Relaxed structures from a DFT study of Rh on C's site in Si2CN4 (Aea2)

They can include metastable forms and reference structures, such as a clean host or a free molecule. Learned potentials proposed many of the starting structures, and made any amorphous part.

A periodic cell (12 C, 48 N and 24 Si atoms), relaxed in DD-RSH-CAM:
84
Lattice="10.9346 0 0 5.4673 -6.963 -7.2743 5.4673 6.963 -7.2743" pbc="T T T"
C 10.939 -0.005 -14.343
C 16.405 -0.003 -14.332
N 13.856 -1.183 -11.89
N 19.332 -1.177 -11.894
C 13.669 -0.007 -11.912
C 19.142 0 -11.914
N 13.481 1.17 -11.893
N 18.951 1.176 -11.893
Si 13.141 -4.153 -9.681
Si 7.675 -4.145 -9.683
Si 10.41 -2.822 -9.681
Si 15.871 -2.819 -9.681
Si 11.466 2.813 -9.681
Si 16.94 2.814 -9.682
Si 8.734 4.147 -9.684
Si 14.201 4.137 -9.683
N 10.759 -1.182 -9.469
N 16.19 -1.175 -9.462
C 10.939 -0.004 -9.487
C 16.406 -0.003 -9.487
N 11.118 1.174 -9.463
N 16.622 1.169 -9.471
N 11.637 -3.769 -8.923
N 17.106 -3.758 -8.925
N 8.905 -3.203 -8.925
N 14.369 -3.209 -8.922
N 7.506 3.205 -8.922
N 12.97 3.195 -8.925
N 15.703 3.749 -8.923
N 10.236 3.759 -8.925
Si 6.002 -4.15 -7.259
Si 11.468 -4.149 -7.254
Si 8.734 -2.821 -7.258
Si 14.202 -2.821 -7.256
Si 7.673 2.813 -7.257
Si 13.14 2.812 -7.258
Si 10.406 4.143 -7.257
Si 15.874 4.14 -7.258
C 8.204 -0.004 -7.063
C 13.672 -0.005 -7.061
N 5.664 -5.792 -7.047
N 11.138 -5.791 -7.031
N 8.396 -1.18 -7.04
N 13.871 -1.18 -7.032
N 8.012 1.172 -7.046
N 13.472 1.17 -7.048
N 10.736 5.786 -7.044
N 16.215 5.781 -7.049
N 7.504 -3.764 -6.499
N 12.971 -3.762 -6.498
N 10.236 -3.207 -6.498
N 15.705 -3.211 -6.501
N 6.17 3.198 -6.498
N 11.638 3.203 -6.499
N 8.904 3.754 -6.5
N 14.372 3.753 -6.498
Si 7.674 -4.151 -4.832
Si 13.142 -4.147 -4.833
Si 4.942 -2.822 -4.835
Si 10.409 -2.819 -4.833
Si 6 2.812 -4.832
Si 11.467 2.817 -4.832
Si 8.732 4.139 -4.833
Si 14.202 4.146 -4.833
N 5.285 -1.182 -4.623
N 10.738 -1.176 -4.62
C 5.473 -0.006 -4.638
C 10.937 -0.001 -4.637
N 5.66 1.171 -4.612
N 11.135 1.175 -4.613
N 6.17 -3.765 -4.074
N 11.64 -3.76 -4.073
N 3.439 -3.206 -4.075
N 8.906 -3.21 -4.075
N 7.502 3.197 -4.073
N 12.97 3.205 -4.075
N 4.77 3.757 -4.075
N 10.236 3.758 -4.073
N 2.929 -1.175 -2.194
N 8.394 -1.185 -2.188
C 2.738 0.001 -2.213
C 8.205 -0.008 -2.212
N 2.546 1.177 -2.193
N 8.017 1.169 -2.195

A periodic cell (11 C, 48 N, 1 Rh and 24 Si atoms, charge +2, net moment 5 μB), relaxed in HSE06 with forces of up to 0.12 eV/Å left:
84
Lattice="10.9346 0 0 5.4673 -6.963 -7.2743 5.4673 6.963 -7.2743" pbc="T T T"
C 16.427 -0.003 -14.312
Rh 20.819 0.089 -13.32
N 19.439 -1.154 -12.134
N 13.83 -1.185 -11.863
C 13.663 0 -11.923
C 19.081 -0.005 -11.9
N 13.464 1.183 -11.945
N 19.042 1.195 -11.886
Si 13.159 -4.163 -9.71
Si 7.689 -4.139 -9.693
Si 10.437 -2.822 -9.707
Si 15.862 -2.811 -9.725
Si 11.46 2.822 -9.72
Si 16.971 2.792 -9.722
Si 14.203 4.137 -9.708
Si 8.743 4.169 -9.694
N 10.793 -1.187 -9.495
C 10.944 0.003 -9.495
C 16.429 -0.014 -9.481
N 11.075 1.194 -9.48
N 16.659 1.162 -9.478
N 16.22 -1.191 -9.445
N 11.645 -3.797 -8.959
N 17.103 -3.749 -8.961
N 8.917 -3.172 -8.966
N 14.371 -3.195 -8.955
N 7.529 3.186 -8.961
N 12.976 3.175 -8.97
N 15.721 3.717 -8.967
N 10.256 3.795 -8.962
Si 11.483 -4.162 -7.285
Si 6.048 -3.975 -7.291
Si 8.786 -2.798 -7.292
Si 14.196 -2.804 -7.298
Si 7.722 2.804 -7.294
Si 13.091 2.777 -7.308
Si 15.863 3.938 -7.303
Si 10.408 4.157 -7.286
C 8.257 0.005 -7.055
C 13.63 -0.02 -7.059
N 13.45 1.161 -7.056
N 11.155 -5.784 -6.988
N 8.421 -1.181 -7.031
N 13.8 -1.204 -7.01
N 8.096 1.19 -7.033
N 16.131 5.692 -6.953
N 10.789 5.776 -7.018
N 5.51 -5.641 -6.919
N 13.017 -3.814 -6.54
N 7.543 -3.743 -6.535
N 10.281 -3.183 -6.533
N 15.719 -3.126 -6.525
N 6.195 3.137 -6.526
N 11.618 3.183 -6.532
N 14.364 3.685 -6.536
N 8.895 3.803 -6.537
Si 7.683 -4.136 -4.859
Si 13.135 -4.061 -4.861
Si 10.41 -2.804 -4.861
Si 11.46 2.811 -4.861
Si 14.225 4.047 -4.869
Si 8.743 4.154 -4.862
Si 4.949 -2.783 -4.836
Si 6.036 2.799 -4.838
N 5.328 -1.176 -4.57
N 10.789 -1.188 -4.585
C 5.48 0.011 -4.591
C 10.964 -0.002 -4.609
N 5.628 1.198 -4.555
N 11.144 1.183 -4.578
N 6.154 -3.79 -4.128
N 11.632 -3.79 -4.116
N 3.436 -3.17 -4.101
N 8.899 -3.177 -4.106
N 7.536 3.178 -4.106
N 12.972 3.221 -4.09
N 4.804 3.793 -4.123
N 10.254 3.786 -4.116
N 2.896 -1.172 -2.177
C 2.722 0.012 -2.192
C 8.25 -0.013 -2.176
N 2.537 1.197 -2.152
N 8.069 1.17 -2.179
N 8.452 -1.196 -2.087

A periodic cell (11 C, 48 N, 1 Rh and 24 Si atoms, charge +1), relaxed in HSE06 with forces of up to 0.31 eV/Å left:
84
Lattice="10.9346 0 0 5.4673 -6.963 -7.2743 5.4673 6.963 -7.2743" pbc="T T T"
C 16.406 0.005 -14.32
Rh 10.166 0.034 -13.479
N 19.586 -1.133 -12.187
C 19.192 0.005 -11.983
N 13.837 -1.165 -11.856
C 13.673 0.021 -11.908
N 13.501 1.207 -11.91
N 19.005 1.179 -11.885
Si 13.159 -4.162 -9.705
Si 7.68 -4.117 -9.696
Si 10.434 -2.829 -9.713
Si 15.862 -2.809 -9.714
Si 11.444 2.823 -9.724
Si 16.958 2.801 -9.715
Si 14.196 4.137 -9.696
Si 8.725 4.172 -9.699
N 10.786 -1.19 -9.509
C 10.93 0.001 -9.519
C 16.425 -0.009 -9.485
N 11.059 1.193 -9.5
N 16.663 1.164 -9.483
N 16.202 -1.183 -9.442
N 11.647 -3.788 -8.954
N 8.919 -3.174 -8.959
N 7.516 3.196 -8.953
N 12.956 3.178 -8.973
N 15.704 3.705 -8.957
N 10.239 3.797 -8.961
N 17.105 -3.733 -8.947
N 14.372 -3.201 -8.949
Si 11.479 -4.154 -7.282
Si 6.012 -3.969 -7.267
Si 8.778 -2.802 -7.287
Si 14.183 -2.808 -7.291
Si 7.716 2.798 -7.29
Si 13.073 2.77 -7.31
Si 15.858 3.908 -7.278
Si 10.394 4.162 -7.286
C 8.3 0.01 -7.07
C 13.547 -0.042 -7.084
N 13.376 1.139 -7.08
N 8.185 1.201 -7.062
N 11.107 -5.772 -7.003
N 8.426 -1.179 -7.031
N 13.7 -1.227 -7.036
N 10.784 5.781 -7.025
N 5.486 -5.588 -6.946
N 5.333 5.532 -6.831
N 13.011 -3.83 -6.534
N 7.531 -3.73 -6.528
N 10.277 -3.174 -6.526
N 15.716 -3.034 -6.526
N 6.177 3.024 -6.532
N 11.601 3.188 -6.528
N 14.348 3.629 -6.529
N 8.877 3.822 -6.534
Si 7.677 -4.124 -4.856
Si 13.131 -4.099 -4.856
Si 10.408 -2.794 -4.853
Si 11.46 2.836 -4.852
Si 14.241 4.073 -4.883
Si 8.73 4.172 -4.856
Si 4.932 -2.777 -4.833
Si 6.04 2.774 -4.832
N 10.79 -1.171 -4.589
C 10.972 0.015 -4.603
N 11.161 1.199 -4.566
N 5.267 -1.178 -4.474
C 5.483 -0.003 -4.51
N 5.697 1.172 -4.48
N 6.148 -3.774 -4.125
N 11.626 -3.784 -4.111
N 3.425 -3.188 -4.098
N 8.894 -3.16 -4.102
N 7.534 3.188 -4.1
N 12.961 3.276 -4.087
N 4.799 3.744 -4.113
N 10.242 3.797 -4.11
N 2.88 -1.164 -2.196
C 2.716 0.023 -2.222
C 8.24 -0.012 -2.179
N 2.552 1.211 -2.205
N 8.059 1.172 -2.184
N 8.425 -1.197 -2.111

A periodic cell (11 C, 48 N, 1 Rh and 24 Si atoms, net moment 3 μB), relaxed in HSE06 with forces of up to 0.13 eV/Å left:
84
Lattice="10.9346 0 0 5.4673 -6.963 -7.2743 5.4673 6.963 -7.2743" pbc="T T T"
C 16.398 0.004 -14.327
Rh 10.16 0.023 -13.445
N 19.554 -1.147 -12.133
C 19.162 -0.005 -11.963
C 13.678 0.031 -11.899
N 13.523 1.22 -11.884
N 13.847 -1.155 -11.848
N 18.905 1.156 -11.843
Si 13.156 -4.158 -9.704
Si 7.676 -4.119 -9.696
Si 10.427 -2.834 -9.717
Si 15.87 -2.815 -9.701
Si 11.445 2.824 -9.723
Si 16.937 2.815 -9.702
Si 14.194 4.132 -9.692
Si 8.721 4.163 -9.704
N 10.785 -1.193 -9.516
C 10.93 -0.002 -9.528
C 16.42 -0.005 -9.481
N 11.063 1.189 -9.502
N 16.648 1.17 -9.473
N 16.205 -1.181 -9.447
N 8.915 -3.171 -8.955
N 7.505 3.203 -8.952
N 12.954 3.172 -8.963
N 10.232 3.786 -8.955
N 11.644 -3.784 -8.948
N 17.108 -3.742 -8.948
N 14.368 -3.196 -8.947
N 15.687 3.709 -8.948
Si 6.014 -4.074 -7.261
Si 11.475 -4.15 -7.276
Si 8.769 -2.791 -7.283
Si 14.194 -2.821 -7.28
Si 7.694 2.817 -7.284
Si 13.093 2.776 -7.298
Si 15.881 4.026 -7.265
Si 10.39 4.156 -7.282
C 8.31 0.031 -7.082
C 13.552 -0.047 -7.077
N 13.389 1.136 -7.074
N 8.201 1.222 -7.075
N 11.085 -5.77 -7.017
N 8.435 -1.159 -7.045
N 13.695 -1.235 -7.03
N 5.476 5.597 -6.984
N 10.787 5.779 -7.03
N 5.665 -5.672 -6.907
N 13.005 -3.835 -6.527
N 7.532 -3.705 -6.523
N 10.276 -3.164 -6.525
N 15.724 -3.067 -6.538
N 6.16 3.025 -6.532
N 11.602 3.185 -6.529
N 14.355 3.647 -6.533
N 8.874 3.826 -6.528
Si 7.673 -4.118 -4.864
Si 4.925 -2.798 -4.85
Si 11.46 2.843 -4.85
Si 14.238 4.081 -4.891
Si 8.728 4.181 -4.852
Si 13.116 -4.127 -4.847
Si 10.401 -2.792 -4.848
Si 6.035 2.772 -4.841
N 10.779 -1.164 -4.593
C 10.961 0.021 -4.605
N 11.148 1.206 -4.571
N 5.236 -1.183 -4.505
C 5.478 -0.012 -4.525
N 5.719 1.159 -4.479
N 6.152 -3.763 -4.118
N 11.616 -3.771 -4.102
N 3.421 -3.215 -4.1
N 8.889 -3.155 -4.1
N 7.528 3.197 -4.098
N 12.964 3.267 -4.09
N 4.79 3.727 -4.11
N 10.24 3.799 -4.104
N 2.9 -1.165 -2.223
C 2.729 0.021 -2.237
C 8.222 -0.012 -2.184
N 2.578 1.21 -2.228
N 8.053 1.175 -2.182
N 8.382 -1.199 -2.135

A periodic cell (11 C, 48 N, 1 Rh and 24 Si atoms, charge -2, net moment 1 μB), relaxed in HSE06 with forces of up to 0.13 eV/Å left:
84
Lattice="10.9346 0 0 5.4673 -6.963 -7.2743 5.4673 6.963 -7.2743" pbc="T T T"
C 16.362 0.055 -14.327
Rh 11.741 -0.435 -13.433
N 13.414 -1.143 -12.156
C 13.252 0.13 -12.194
C 19.062 0.026 -11.767
N 13.718 1.225 -11.772
N 18.829 1.209 -11.809
N 19.24 -1.15 -11.642
N 15.702 -2.974 -11.403
Si 7.705 -4.032 -9.8
Si 13.178 -4.139 -9.701
Si 10.439 -2.84 -9.723
Si 15.897 -2.741 -9.697
Si 11.452 2.808 -9.738
Si 16.936 2.916 -9.689
Si 14.178 4.144 -9.651
Si 8.755 4.212 -9.735
N 10.843 -1.197 -9.493
C 10.905 0 -9.541
N 10.954 1.201 -9.539
N 16.169 -1.092 -9.378
C 16.389 0.087 -9.447
N 16.608 1.266 -9.45
N 17.135 -3.716 -8.977
N 14.393 -3.177 -8.951
N 12.967 3.101 -8.964
N 7.528 3.268 -8.967
N 10.264 3.825 -8.979
N 11.671 -3.766 -8.933
N 8.938 -3.157 -8.942
N 15.715 3.85 -8.91
Si 6.078 -4.237 -7.303
Si 11.476 -4.102 -7.259
Si 14.256 -2.881 -7.265
Si 8.759 -2.787 -7.279
Si 13.026 2.637 -7.291
Si 7.709 2.84 -7.308
Si 10.399 4.187 -7.299
N 12.984 0.932 -7.215
N 8.244 1.237 -7.162
Si 15.768 3.982 -7.17
N 5.815 -5.881 -7.074
C 13.477 -0.153 -7.097
C 8.301 0.041 -7.126
N 11.021 -5.715 -7.016
N 8.369 -1.153 -7.048
N 10.761 5.827 -7.049
N 13.946 -1.248 -6.939
N 12.999 -3.802 -6.516
N 7.566 -3.742 -6.516
N 15.758 -3.269 -6.542
N 10.288 -3.087 -6.513
N 6.195 3.045 -6.548
N 11.582 3.217 -6.545
N 14.344 3.269 -6.497
N 8.891 3.835 -6.549
N 15.565 5.339 -6.211
Si 14.45 4.357 -5.083
Si 4.975 -2.864 -4.888
Si 8.678 4.271 -4.886
Si 7.742 -4.15 -4.844
Si 13.127 -4.125 -4.83
Si 10.406 -2.687 -4.833
Si 6.056 2.775 -4.845
Si 11.5 2.992 -4.836
N 5.316 -1.224 -4.653
N 10.737 -1.034 -4.617
C 5.564 -0.052 -4.633
C 10.897 0.162 -4.596
N 5.825 1.115 -4.561
N 11.049 1.35 -4.532
N 13.014 3.349 -4.156
N 6.199 -3.786 -4.119
N 11.637 -3.64 -4.081
N 3.458 -3.189 -4.118
N 8.904 -3.093 -4.075
N 7.57 3.187 -4.1
N 4.811 3.667 -4.068
N 2.946 -1.111 -2.261
C 2.771 0.082 -2.304
N 2.609 1.266 -2.314
N 8.058 1.185 -2.161
N 8.255 -1.205 -2.094
C 8.171 -0.009 -2.146

A periodic cell (11 C, 48 N, 1 Rh and 24 Si atoms, net moment 1 μB), relaxed in HSE06 with forces of up to 0.16 eV/Å left:
84
Lattice="10.9346 0 0 5.4673 -6.963 -7.2743 5.4673 6.963 -7.2743" pbc="T T T"
C 16.381 0.007 -14.332
Rh 10.391 -0.1 -13.411
N 19.677 -1.099 -12.122
C 19.181 0.012 -11.962
C 13.688 0.041 -11.884
N 13.505 1.226 -11.871
N 13.889 -1.14 -11.834
N 18.806 1.13 -11.818
Si 7.666 -4.118 -9.701
Si 13.16 -4.135 -9.699
Si 10.425 -2.839 -9.716
Si 15.866 -2.802 -9.706
Si 11.442 2.83 -9.722
Si 16.919 2.825 -9.704
Si 8.698 4.147 -9.7
Si 14.187 4.16 -9.69
N 10.776 -1.192 -9.531
N 16.23 -1.173 -9.461
C 10.93 -0.002 -9.538
C 16.398 0.011 -9.488
N 11.074 1.189 -9.509
N 16.575 1.194 -9.47
N 8.912 -3.186 -8.956
N 12.951 3.194 -8.964
N 10.216 3.779 -8.955
N 11.648 -3.773 -8.94
N 17.098 -3.738 -8.947
N 14.364 -3.164 -8.939
N 7.486 3.186 -8.939
N 15.691 3.753 -8.947
Si 11.47 -4.15 -7.272
Si 5.969 -4.036 -7.258
Si 8.753 -2.817 -7.283
Si 14.174 -2.792 -7.27
Si 7.691 2.775 -7.276
Si 13.091 2.805 -7.296
Si 15.903 3.982 -7.258
Si 10.371 4.158 -7.282
C 8.32 0.003 -7.088
C 13.534 -0.022 -7.074
N 8.262 1.198 -7.096
N 13.411 1.167 -7.077
N 11.067 -5.768 -7.026
N 8.401 -1.19 -7.037
N 13.634 -1.215 -7.021
N 10.766 5.781 -7.034
N 5.41 -5.578 -6.867
N 5.708 5.43 -6.75
N 13.001 -3.833 -6.52
N 7.511 -3.745 -6.533
N 10.262 -3.171 -6.523
N 15.714 -2.989 -6.535
N 6.136 2.9 -6.537
N 11.597 3.202 -6.529
N 14.353 3.694 -6.536
N 8.855 3.814 -6.527
Si 7.66 -4.114 -4.861
Si 10.388 -2.778 -4.852
Si 14.251 4.117 -4.885
Si 8.722 4.189 -4.854
Si 13.092 -4.147 -4.843
Si 4.901 -2.79 -4.839
Si 6.036 2.737 -4.83
Si 11.462 2.861 -4.85
N 10.765 -1.147 -4.604
C 10.963 0.036 -4.612
N 11.17 1.218 -4.575
C 5.47 -0.025 -4.458
N 5.145 -1.176 -4.433
N 5.794 1.125 -4.407
N 11.599 -3.755 -4.101
N 6.144 -3.743 -4.116
N 3.406 -3.25 -4.094
N 8.875 -3.14 -4.099
N 7.521 3.215 -4.095
N 12.962 3.306 -4.09
N 4.785 3.691 -4.102
N 10.232 3.799 -4.104
C 2.699 0.009 -2.254
N 2.553 1.201 -2.251
N 2.852 -1.181 -2.23
C 8.234 0.016 -2.178
N 8.08 1.204 -2.183
N 8.382 -1.174 -2.126

A periodic cell (11 C, 48 N, 1 Rh and 24 Si atoms, charge +1), relaxed in DD-RSH-CAM:
84
Lattice="10.9346 0 0 5.4673 -6.963 -7.2743 5.4673 6.963 -7.2743" pbc="T T T"
C 16.379 0.017 -14.341
Rh 10.485 -0.108 -13.602
N 19.79 -1.025 -12.31
C 19.232 0.05 -12.058
N 13.857 -1.153 -11.872
C 13.664 0.024 -11.907
N 18.814 1.13 -11.873
N 13.453 1.199 -11.908
Si 13.159 -4.171 -9.685
Si 7.692 -4.102 -9.699
Si 10.44 -2.816 -9.701
Si 15.864 -2.829 -9.691
Si 11.426 2.844 -9.713
Si 16.954 2.768 -9.724
Si 14.191 4.124 -9.685
Si 8.699 4.167 -9.693
N 10.756 -1.166 -9.53
C 10.918 0.017 -9.543
C 16.449 -0.04 -9.515
N 16.719 1.117 -9.546
N 11.068 1.2 -9.536
N 16.194 -1.2 -9.446
N 11.657 -3.761 -8.931
N 17.114 -3.75 -8.92
N 8.934 -3.189 -8.937
N 14.38 -3.228 -8.922
N 7.485 3.21 -8.931
N 12.926 3.217 -8.947
N 15.665 3.588 -8.947
N 10.204 3.789 -8.937
Si 11.47 -4.145 -7.266
Si 8.775 -2.801 -7.272
Si 14.171 -2.791 -7.277
Si 7.724 2.772 -7.282
Si 13.059 2.783 -7.295
Si 15.863 3.768 -7.284
Si 10.376 4.173 -7.27
Si 6.004 -3.949 -7.233
N 13.668 -1.207 -7.079
C 8.317 0 -7.105
C 13.521 -0.029 -7.123
N 13.354 1.147 -7.131
N 8.256 1.188 -7.135
N 11.085 -5.768 -7.041
N 8.39 -1.185 -7.039
N 5.436 5.399 -6.964
N 10.744 5.801 -7.042
N 5.351 -5.451 -6.609
N 12.996 -3.809 -6.515
N 7.527 -3.722 -6.511
N 10.268 -3.17 -6.506
N 15.706 -2.993 -6.516
N 6.184 2.932 -6.503
N 11.605 3.228 -6.508
N 14.361 3.603 -6.511
N 8.87 3.801 -6.509
Si 14.275 4.141 -4.891
Si 7.663 -4.117 -4.841
Si 13.102 -4.119 -4.846
Si 4.905 -2.773 -4.816
Si 10.397 -2.767 -4.84
Si 6.045 2.746 -4.795
Si 11.481 2.866 -4.837
Si 8.73 4.17 -4.837
N 10.732 -1.123 -4.618
C 10.991 0.043 -4.623
N 11.257 1.208 -4.587
N 5.159 -1.155 -4.473
C 5.447 -0.004 -4.475
N 5.729 1.15 -4.413
N 6.154 -3.717 -4.099
N 11.621 -3.734 -4.091
N 3.416 -3.243 -4.08
N 8.892 -3.171 -4.087
N 7.53 3.201 -4.073
N 12.971 3.376 -4.074
N 4.806 3.741 -4.101
N 10.232 3.771 -4.083
C 2.712 0.027 -2.285
N 2.561 1.212 -2.294
N 2.858 -1.156 -2.241
C 8.261 -0.021 -2.181
N 8.035 1.149 -2.194
N 8.502 -1.19 -2.11

A periodic cell (11 C, 48 N, 1 Rh and 24 Si atoms, charge +1), relaxed in DD-RSH-CAM with forces of up to 0.20 eV/Å left:
84
Lattice="10.9346 0 0 5.4673 -6.963 -7.2743 5.4673 6.963 -7.2743" pbc="T T T"
C 16.411 0.002 -14.341
Rh 20.995 0.088 -13.416
N 19.558 -1.139 -12.166
C 19.162 -0.005 -11.982
N 13.862 -1.155 -11.891
C 13.669 0.02 -11.938
N 13.473 1.196 -11.946
N 18.957 1.163 -11.91
Si 13.162 -4.165 -9.692
Si 7.685 -4.122 -9.685
Si 10.437 -2.829 -9.7
Si 15.865 -2.805 -9.704
Si 11.45 2.82 -9.707
Si 16.957 2.801 -9.702
Si 14.198 4.132 -9.687
Si 8.726 4.167 -9.686
N 10.764 -1.182 -9.522
N 16.175 -1.168 -9.469
C 10.937 -0.002 -9.533
C 16.421 -0.005 -9.503
N 11.096 1.179 -9.52
N 16.68 1.156 -9.502
N 11.66 -3.77 -8.933
N 17.123 -3.7 -8.93
N 8.933 -3.2 -8.939
N 14.387 -3.224 -8.93
N 7.505 3.215 -8.932
N 12.953 3.194 -8.946
N 15.695 3.683 -8.938
N 10.229 3.771 -8.94
Si 11.483 -4.155 -7.268
Si 6.034 -3.966 -7.26
Si 8.789 -2.795 -7.276
Si 14.191 -2.81 -7.279
Si 7.713 2.804 -7.275
Si 13.081 2.772 -7.29
Si 15.856 3.918 -7.268
Si 10.399 4.157 -7.273
N 8.464 -1.163 -7.067
N 13.769 -1.206 -7.06
C 8.292 0.014 -7.093
C 13.578 -0.034 -7.098
N 13.377 1.136 -7.094
N 8.128 1.191 -7.082
N 10.755 5.79 -7.052
N 11.144 -5.787 -7.029
N 5.575 -5.626 -6.961
N 5.236 5.599 -6.918
N 13 -3.795 -6.513
N 7.532 -3.691 -6.507
N 10.271 -3.196 -6.505
N 15.705 -3.104 -6.501
N 6.191 3.082 -6.507
N 11.616 3.207 -6.507
N 14.361 3.618 -6.506
N 8.894 3.793 -6.512
Si 14.236 4.072 -4.867
Si 7.681 -4.122 -4.846
Si 13.129 -4.102 -4.843
Si 4.934 -2.787 -4.819
Si 10.412 -2.798 -4.84
Si 6.042 2.779 -4.821
Si 11.463 2.831 -4.839
Si 8.735 4.17 -4.844
N 10.761 -1.162 -4.615
C 5.481 -0.004 -4.561
C 10.963 0.013 -4.626
N 11.17 1.188 -4.595
N 5.238 -1.168 -4.533
N 5.721 1.159 -4.541
N 6.163 -3.757 -4.101
N 11.639 -3.76 -4.088
N 3.436 -3.214 -4.077
N 8.91 -3.188 -4.082
N 7.526 3.21 -4.078
N 12.964 3.268 -4.071
N 4.79 3.727 -4.094
N 10.238 3.776 -4.09
N 2.91 -1.157 -2.214
C 2.718 0.019 -2.23
C 8.236 -0.017 -2.2
N 2.521 1.196 -2.209
N 8.032 1.157 -2.206
N 8.443 -1.191 -2.144

A periodic cell (11 C, 48 N, 1 Rh and 24 Si atoms, net moment 1 μB), relaxed in DD-RSH-CAM:
84
Lattice="10.9346 0 0 5.4673 -6.963 -7.2743 5.4673 6.963 -7.2743" pbc="T T T"
C 16.399 0.004 -14.347
Rh 10.152 0.048 -13.477
N 19.577 -1.141 -12.142
C 19.171 -0.009 -11.984
N 13.871 -1.149 -11.881
C 13.673 0.026 -11.924
N 18.897 1.141 -11.883
N 13.487 1.203 -11.911
Si 13.163 -4.158 -9.688
Si 7.678 -4.121 -9.683
Si 10.43 -2.831 -9.702
Si 15.87 -2.808 -9.694
Si 11.447 2.824 -9.707
Si 16.937 2.816 -9.692
Si 14.195 4.134 -9.682
Si 8.716 4.162 -9.684
N 10.756 -1.182 -9.529
N 16.177 -1.165 -9.474
C 10.93 -0.002 -9.539
C 16.413 0.001 -9.504
N 11.094 1.179 -9.519
N 16.66 1.164 -9.5
N 11.659 -3.76 -8.93
N 17.123 -3.705 -8.928
N 8.929 -3.198 -8.937
N 14.383 -3.215 -8.924
N 7.495 3.215 -8.927
N 12.945 3.198 -8.945
N 15.678 3.691 -8.933
N 10.223 3.767 -8.935
Si 11.477 -4.152 -7.267
Si 6.01 -4.039 -7.252
Si 8.771 -2.799 -7.272
Si 14.191 -2.816 -7.267
Si 7.697 2.809 -7.267
Si 13.097 2.784 -7.286
Si 15.888 4.015 -7.255
Si 10.392 4.156 -7.269
N 8.445 -1.163 -7.07
N 13.728 -1.215 -7.062
C 8.301 0.019 -7.104
C 13.561 -0.038 -7.103
N 13.375 1.135 -7.103
N 8.171 1.2 -7.102
N 10.76 5.789 -7.053
N 11.113 -5.782 -7.045
N 5.522 5.58 -7.018
N 5.593 -5.636 -6.943
N 12.991 -3.805 -6.507
N 7.523 -3.694 -6.506
N 10.267 -3.186 -6.506
N 15.71 -3.08 -6.51
N 6.173 3.032 -6.507
N 11.615 3.206 -6.508
N 14.367 3.635 -6.511
N 8.889 3.793 -6.506
Si 7.671 -4.123 -4.85
Si 14.24 4.084 -4.875
Si 13.121 -4.131 -4.837
Si 4.92 -2.797 -4.828
Si 10.401 -2.796 -4.836
Si 6.038 2.768 -4.825
Si 11.465 2.84 -4.837
Si 8.731 4.177 -4.841
N 10.745 -1.155 -4.62
C 10.957 0.019 -4.628
N 11.172 1.192 -4.598
N 5.198 -1.169 -4.526
C 5.477 -0.013 -4.537
N 5.755 1.142 -4.494
N 11.63 -3.753 -4.085
N 6.163 -3.738 -4.094
N 3.426 -3.233 -4.073
N 8.899 -3.182 -4.083
N 7.522 3.214 -4.075
N 12.962 3.275 -4.071
N 4.785 3.708 -4.088
N 10.235 3.778 -4.086
N 2.916 -1.158 -2.239
N 8.409 -1.188 -2.162
C 2.719 0.018 -2.243
C 8.226 -0.01 -2.2
N 2.54 1.197 -2.231
N 8.034 1.166 -2.199

A periodic cell (11 C, 48 N, 1 Rh and 24 Si atoms, net moment 3 μB), relaxed in DD-RSH-CAM:
84
Lattice="10.9346 0 0 5.4673 -6.963 -7.2743 5.4673 6.963 -7.2743" pbc="T T T"
C 16.4 0.003 -14.348
Rh 10.182 0.039 -13.462
N 19.567 -1.138 -12.144
C 19.161 -0.008 -11.979
N 13.87 -1.147 -11.882
C 13.673 0.029 -11.925
N 18.9 1.145 -11.886
N 13.488 1.206 -11.912
Si 13.161 -4.159 -9.689
Si 7.677 -4.12 -9.683
Si 10.428 -2.833 -9.7
Si 15.872 -2.812 -9.69
Si 11.445 2.825 -9.707
Si 16.938 2.812 -9.692
Si 14.194 4.13 -9.68
Si 8.716 4.164 -9.69
N 10.754 -1.182 -9.531
N 16.179 -1.168 -9.476
C 10.929 -0.002 -9.54
C 16.418 -0.003 -9.505
N 11.092 1.179 -9.52
N 16.669 1.16 -9.501
N 11.656 -3.765 -8.93
N 17.122 -3.709 -8.927
N 8.927 -3.197 -8.933
N 14.381 -3.215 -8.926
N 7.494 3.22 -8.931
N 12.942 3.197 -8.941
N 15.674 3.677 -8.93
N 10.22 3.767 -8.936
Si 11.476 -4.15 -7.265
Si 8.769 -2.794 -7.269
Si 14.194 -2.816 -7.269
Si 7.695 2.813 -7.271
Si 13.093 2.78 -7.283
Si 15.879 4.008 -7.255
Si 10.39 4.154 -7.27
Si 6.015 -4.055 -7.247
N 8.455 -1.155 -7.071
N 13.729 -1.215 -7.061
C 8.302 0.024 -7.104
C 13.557 -0.039 -7.102
N 13.367 1.133 -7.101
N 8.162 1.205 -7.1
N 10.757 5.789 -7.055
N 11.118 -5.783 -7.044
N 5.459 5.586 -7.023
N 5.679 -5.663 -6.933
N 12.993 -3.804 -6.507
N 7.524 -3.684 -6.5
N 10.264 -3.19 -6.503
N 15.711 -3.083 -6.515
N 6.174 3.047 -6.507
N 11.614 3.208 -6.508
N 14.363 3.627 -6.509
N 8.886 3.798 -6.507
Si 14.239 4.084 -4.876
Si 7.67 -4.118 -4.849
Si 13.121 -4.126 -4.837
Si 4.924 -2.794 -4.836
Si 10.402 -2.796 -4.835
Si 6.034 2.773 -4.826
Si 11.462 2.84 -4.837
Si 8.729 4.177 -4.839
N 10.748 -1.155 -4.62
C 10.956 0.019 -4.627
N 11.169 1.192 -4.599
N 5.21 -1.168 -4.528
C 5.478 -0.009 -4.543
N 5.744 1.149 -4.501
N 11.63 -3.754 -4.084
N 6.159 -3.742 -4.095
N 3.431 -3.23 -4.078
N 8.9 -3.183 -4.08
N 7.519 3.215 -4.076
N 12.959 3.278 -4.072
N 4.785 3.716 -4.088
N 10.233 3.778 -4.085
N 2.92 -1.156 -2.238
N 8.413 -1.189 -2.161
C 2.721 0.019 -2.245
C 8.229 -0.012 -2.2
N 2.542 1.198 -2.237
N 8.035 1.165 -2.199
